Simulation summary

Within PBE, tetragonal CsCdIBr2 (P4/mmm) is found to have a Hill shear modulus of 10.29 GPa, a Young's modulus E in the Hill approximation of 26.71 GPa, a stiffness matrix element C11 of 38.83 GPa, a stiffness matrix element C12 of 15.39 GPa and a stiffness matrix element C13 of 12.91 GPa.
Within GLLB-SC, monoclinic Cd4SSeTe2 (Pm) (remark: doubtful) is found to have a hole effective mass mh* harmonically averaged over directions of 0.526 m₀.
Within LDA, orthorhombic ZnGa2As2 (Cmmm) is found to have a formation energy of 0.11 eV/atom.
Within r²SCAN+D3(BJ)-ATM, ZrPtS4 (P2/c) (at 2 GPa) is found to have an electron effective mass of 0.98 m₀.
Within RPBE, AuGa2 (Fm-3m) is found to have a lowest optical phonon frequency at Γ (imaginary shown as negative) of 124.1 cm⁻¹.
trigonal Hg2PI (P3m1) was studied in LDA, where its near-Fermi-level density of states (DOS, window half-width ≈ 0.2 eV) equals 0.080 states/eV per atom, its stiffness matrix element C11 equals 75.20 GPa, its stiffness matrix element C12 equals 49.37 GPa, its stiffness matrix element C13 equals 19.21 GPa, its stiffness matrix element C33 equals 66.59 GPa and its stiffness matrix element C44 equals -1.15 GPa.
Within PBE, monoclinic Pt2PdNiSi4 (Pm) (at 4 GPa) is found to have a lattice parameter a of 5.491 Å, a unit-cell edge length b of 3.494 Å, a c of 5.924 Å, a crystallographic density Dx of 9.754 g cm⁻³, an average nearest-neighbor distance of 2.382 Å and a minimum distance from Pt to its nearest neighbors of 2.366 Å.
hexagonal MoSSe (P63mc) (+1.5% biaxial strain in the (0001) plane) was studied in PBE+D3(BJ), where its energy relative to the unstrained structure equals 5.971 meV/atom and its average in-plane stress (σxx + σyy)/2 (tensile > 0) equals 3.559 GPa.
monoclinic MoCrC2Se2 (P2/m) was studied in PET-OMat-S (machine-learned potential), where its bulk modulus B0 equals 133 GPa.
A two-dimensional crystal of HfZrSn2S8 was studied in HSE06, where its VBM depth below vacuum equals 7.23 eV.
Within r²SCAN+rVV10, orthorhombic germanium selenide (+1.5% uniaxial strain along [001], other dimensions held) is found to have a computed lowest direct band-gap energy E_dir of 1.076 eV. In experiments on unstrained GeSe (Pnma), the smallest direct gap is 1.15 eV (single crystal, room-temperature absorption).
Ti3SiS8 (C2/m) was studied in SevenNet-0 (machine-learned potential), where its bulk modulus B0 equals 56 GPa.
Within r2SCAN, a two-dimensional crystal of TaWS4 (remark: without LO-TO splitting) is found to have a maximum zone-center phonon frequency (no LO-TO splitting) of 403 cm⁻¹.
trigonal SrGaAl2Si (P-3m1) (+1% uniaxial strain along [1-100]) was studied in PBE, where its near-Fermi-level density of states (DOS, window half-width ≈ 0.2 eV) equals 0.313 states/eV per atom, its energy relative to the unstrained structure equals 0.449 meV/atom and its uniaxial stress (+ tensile, − compressive) equals 0.605 GPa.
trigonal Mo2Se3Te (P-3m1) (P-3m1 order with 24% unlike pairs) was studied in LDA (VWN) (remark: doubtful: it includes the strain energy of another functional's geometry), where its energy relative to the P3m1 ordering with 6% unlike pairs equals 1.045 meV/atom.
Within revPBE, Pb2MoO5 (C2/m) is found to have a hole effective mass mh* harmonically averaged over directions of 2.149 m₀.